r²SCAN gives Ca7SiN6 in Pbcn a volume of 15.2 Å³/atom.
r²SCAN gives SnTaO3 in C2 a volume of 16.7 Å³/atom. Experiment gives SnTaO3 (Pm-3m) a volume of 11.68 Å³/atom (diffraction).